Calculated properties

r²SCAN run on Ba2Fe13O22 in Cmce finished: E_f = -1.74 eV per atom
r²SCAN+D3(BJ) run on C16 Al₂Cu, -1.2% equibiaxial strain in (100) finished: atomic volume = 13.9 A^3/atom; vs experimental value: unstrained Al2Cu (I4/mcm): volume = 14.96 Å³/atom (diffraction)
WC run on Ag4PbBi in F-43m finished: DOS within ~0.2 eV of E_F = 0.371 states/eV per atom
HISS run on K3Li2Nb5O15 in P4/mbm, +3% biaxial strain in the (110) plane finished: calculated bandgap = 3.58 eV; vs experimental value: unstrained K3Li2Nb5O15 (P4bm): band gap = 3.2 eV (298 K)
HSE06 run on zinc metagermanate in #167 finished: calculated minimum direct band gap = 3.833 eV, hole effective mass m_h* harmonically averaged over directions = 2.832 m₀
SOGGA run on Ni2Mo3O8 in P63mc, +2% uniaxial strain along [0001], other dimensions held (remark: doubtful: a label or description may not fit the structure that was computed) finished: magnetic moment per atom = 0.31 Bohr magnetons per atom
HSE06 run on LaRuSn in #129 finished: calculated bandgap = 0.00 eV
BEEF-vdW run on RhCo₆Pt in #187 finished: calculated bandgap = 0.00 eV
M08-SO run on CdTiO3 in Pnma, -1.6% uniaxial strain along [001] finished: onset energy of strong light absorption (abs. coeff. 10/μm) = 7.388 eV, reflectance R at λ = 589 nm = 11.75 %, index of refraction at 589 nm = 2.043, extinction coefficient k at 589 nm = 0.000, index of refraction at 193 nm = 2.496, extinction coefficient k at 193 nm = 0.000
HSEsol run on CaInBr₆ in #225 finished: DOS within ~0.2 eV of E_F = 0.978 states/eV per atom
rVV10 run on xenon in #225 finished: isotropic Poisson ratio (VRH) = 0.281
HSEsol run on CoMnVS₄ in #8, up-up-down spin configuration finished: maximum site-projected spin moment = 2.712 Bohr magnetons
r²SCAN+D3(BJ) run on C₇H₁₀N₂O₂ in #2, pressure: 2 GPa finished: atomic volume = 7.4 A^3/atom; vs experimental value: C7H10N2O2 (P-1) at ambient pressure: volume = 8.66 Å³/atom (150 K, diffraction)
PET-OMat-S (machine-learned potential) run on Ta₂Ir₁₂AlGa in #139 finished: E_f = -0.48 eV per atom
PET-OMAD-S+D3(BJ) (machine-learned potential) run on InSbSSe₂ in #156, uniaxial strain ε = +1% along [11-20] finished: atomic volume = 23.6 A^3/atom
r²SCAN run on CuHf₂Sb₃ in #115 finished: atomic volume = 21.7 A^3/atom; vs experimental value: volume = 22.03 Å³/atom (diffraction)
r²SCAN+rVV10 run on MoReTe4 in P-6m2, at 6 GPa finished: unit-cell edge length a = 3.496 Å, cell parameter along the c axis = 13.11 Å, crystallographic density D_x = 9.480 g/cc, mean distance to the closest neighbouring atom = 2.681 Å, shortest Re–X distance (X in the first shell) = 2.662 Å, longest Re bond length in the first coordination shell = 2.662 Å
r²SCAN run on MgCu₄P₂ in #166, uniaxial strain ε = -1% along [11-20] finished: cell parameter along the c axis = 21.06 Å, crystallographic density D_x = 5.930 g/cc, mean distance to the closest neighbouring atom = 2.384 Å, shortest Mg–X distance (X in the first shell) = 2.814 Å, longest Mg bond length in the first coordination shell = 3.022 Å, mean transverse normal strain = 0.440 %
PBEsol run on NbWB₂ in #38 finished: E_f = -0.66 eV per atom
SevenNet-l3i5 (machine-learned potential) run on Cu₇Au₂ in #162 (remark: without LO-TO splitting) finished: highest-frequency Γ mode without LO–TO splitting = 239 1/cm
r²SCAN-L run on BaAg₂PbSSe₃ in #8 finished: E_f = -0.73 eV per atom
PBEsol run on FeHgO in #12, AFM, alternating (010) planes (remark: doubtful: the cells may differ in a second way, such as a distortion that only some of them made, so their differences needn't come from the stated change) finished: DOS within ~0.2 eV of E_F = 0.921 states/eV per atom, energy relative to the ferromagnetically initialized state = 23.97 meV per Fe atom
HSE06 run on Al₈N₂P₄SbAs in #42 finished: calculated minimum direct band gap = 0.941 eV
MACE-MPA-0 (machine-learned potential) run on PuPt₂ in #227 (remark: without LO-TO splitting) finished: highest-frequency Γ mode without LO–TO splitting = 201 1/cm
PBEsol run on Bi₃O₄I in #123 finished: calculated minimum direct band gap = 1.832 eV
PET-OMat-S (machine-learned potential) run on HfTi2VO8 in C222, -0.8% biaxial strain in the (100) plane finished: atomic volume = 12.2 A^3/atom
HSE06 run on Ge2H12Ga2N2 in P21/c finished: calculated minimum direct band gap = 4.704 eV, hole effective mass m_h* harmonically averaged over directions = 1.347 m₀
PBEsol run on MnPt₆Ni in #123 finished: modulus of rigidity (Hill average) = 102.3 GPa, Young's modulus (Voigt–Reuss–Hill average) = 271.0 GPa, c11 = 357.5 GPa, c12 = 212.9 GPa, c13 = 204.7 GPa, c33 = 352.4 GPa
r²SCAN+D3(BJ)-ATM run on Sr₂Ir in #225 finished: atomic volume = 30.8 A^3/atom
r²SCAN run on SrBiFeNbO₆ in #146, -1.5% equibiaxial strain in (0001) finished: unit-cell edge length a = 5.685 Å, cell parameter along the c axis = 13.87 Å, crystallographic density D_x = 6.947 g/cc, mean distance to the closest neighbouring atom = 2.054 Å, shortest O–X distance (X in the first shell) = 1.900 Å, longest O bond length in the first coordination shell = 2.158 Å
r²SCAN run on Ti₄Mn₃Pd in #123, uniaxial [110] strain of +1.6%, laterally clamped (remark: doubtful) finished: mean distance to the closest neighbouring atom = 2.625 Å, shortest Mn–X distance (X in the first shell) = 2.600 Å, longest Mn bond length in the first coordination shell = 2.700 Å
HSE06+D3(BJ) run on Nb4S6TeSe in Pm finished: calculated bandgap = 0.00 eV